Benchmark for Ba2InO3F (P4/nmm)

Band gap
- calculated, PBE0: 4.31 eV
- calculated, optB86b-vdW: 2.22 eV
- calculated, vdW-DF3-opt1: 2.15 eV
- calculated, GW (G0W0@r2SCAN): 4.23 eV
- calculated, sX-LDA: 3.29 eV
- calculated, DFT-PBEsol: 2.26 eV
- calculated, hybrid DFT (HSE06): 3.62 eV
- calculated, GW (G0W0@HSE06): 4.17 eV
- calculated, r2SCAN+D3(BJ): 2.88 eV
- calculated, DD-PBE0: 4.66 eV
- calculated, DFT (LDA): 2.11 eV
- calculated, DFT (r2SCAN): 2.83 eV
- calculated, HSEsol: 3.73 eV
- calculated, evGW@r2SCAN: 4.20 eV
- lab: 4.28 eV (powder, diffuse reflectance)